{"formula": "cobaltous oxide", "case": "thin (001)-oriented layer, about 12 Å thick, with Mg for the outermost Co", "xc": "LDA", "work function [eV]": 3.16}
{"formula": "NaLiGeTeO6", "sg": "R3", "xc": "PBEsol", "remark": "doubtful", "lattice constant c [Å]": 15.84, "mean distance from Li to its 6 nearest neighbours [Å]": 2.456}
{"formula": "GeSb2Se4", "case": "neutral missing germanium atom in a sheet, 28-atom cell", "xc": "rev-vdW-DF2", "remark": "doubtful", "work function [eV]": 5.04}
{"formula": "CrPS4", "sg": "C2/m", "case": "neutral P-on-Cr antisite, 36-atom cell", "xc": "LDA", "computed widest gap near the Fermi level [eV]": 0.441, "computed gap between filled and empty levels [eV]": 0.441, "experimental value": "undoped CrPS4 (C2/m): optical gap 1.4 eV (optical absorption edge)"}